DFT results

Within HSE06+D3(BJ), Hf substituting for Bi (3-fold site) in Bi2TeO5 [Aem2] (1 in 8) is found to have a computed max. energy gap near E_F of 2.822 eV and a computed E_LUMO − E_HOMO of 0.000 eV. Experiment gives undoped Bi2TeO5 (Aem2) a band gap of 3.21 eV.